Compound & Symmetry & Case & Functional & Result & lab value \\
\hline
Ge1 Pt1 Zr1 & F$\bar{4}$3m & at 2 GPa & SCAN & mean atomic volume 18.9 Å^3/atom & Ge1 Pt1 Zr1 (Pnma) at ambient pressure: volume 16.91 Å³/atom (295 K, diffraction) \\
yttrium indium oxide (YInO$_3$) & R32 & - & AM05 & CBM effective mass 0.33 m_0 & - \\
Au2 Cu1 In1 Sn4 & P2/m & - & LDA & near-Fermi-level density of states (DOS, window half-width ≈ 0.2 eV) 0.419 states/eV per atom & - \\
Ge1 Ni1 Pt1 Si1 & Pm & at 7.5 GPa & r2SCAN & near-Fermi-level density of states (DOS, window half-width ≈ 0.2 eV) 0.232 states/eV per atom & - \\
SrPt5 & P6/mmm & on the lattice of CaPt5 & PW91 & computed band gap 0.00 eV & - \\
O3 Sr1 W1 & Pm$\bar{3}$m & - & PBEsol & near-Fermi-level density of states (DOS, window half-width ≈ 0.2 eV) 0.321 states/eV per atom; Voigt–Reuss–Hill shear modulus 80.08 GPa; Young's modulus (Voigt–Reuss–Hill average) 213.4 GPa; elastic stiffness constant C$_{11}$ 423.2 GPa; elastic stiffness constant C$_{12}$ 106.2 GPa; elastic stiffness constant C$_{44}$ 48.79 GPa & - \\
Pt1 Ru3 & Pmm2 & +0.8% uniaxial strain along [010] & PBEsol & near-Fermi-level density of states (DOS, window half-width ≈ 0.2 eV) 1.079 states/eV per atom; average Fermi velocity 3.891 10⁵ m/s; strain energy per atom 1.288 meV per atom; stress along the uniaxial loading direction (positive for tension) 3.953 GPa & - \\
Br1 Cu2 N2 Nb1 & P$\bar{6}$m2 & +4.5% biaxial strain in the (10-10) plane & r2SCAN & near-Fermi-level density of states (DOS, window half-width ≈ 0.2 eV) 0.693 states/eV per atom & - \\